Computed values

orthorhombic BaZnF4 (Cmc21)
functional: vdW-DF-cx
formation energy: -3.18 eV/atom

tetragonal MnSn2 (I4/mcm)
functional: rev-vdW-DF2
formation energy: 0.00 eV/atom
experimental value: formation enthalpy -27.4 kJ/mol (tetragonal, 298 K)

olivine-type Tm2ZnS4
functional: rVV10
formation energy: -1.77 eV/atom

zinc-blende InSb
functional: PET-OMat (a learned potential that was trained on PBE), at its own relaxed structure and not DFT's
formation energy: -0.11 eV/atom
experimental value: formation enthalpy -30.5 kJ/mol (cubic, 298 K)

orthorhombic CsLiSO4 (Pnma)
functional: revPBE
formation energy: -1.76 eV/atom

YAG (Y3Al5O12) (Ia-3d)
functional: r2SCAN meta-GGA
formation energy: -3.58 eV/atom
experimental value: formation enthalpy -7177 kJ/mol (298 K, calorimetry)

L12 ScPt3 (Pm-3m)
functional: HSE06+D3
formation energy: -1.23 eV/atom
experimental value: formation enthalpy -380 kJ/mol

beta-K2SO4
functional: rev-vdW-DF2
formation energy: -1.98 eV/atom
experimental value: formation enthalpy -1437.8 kJ/mol (arcanite, 298 K)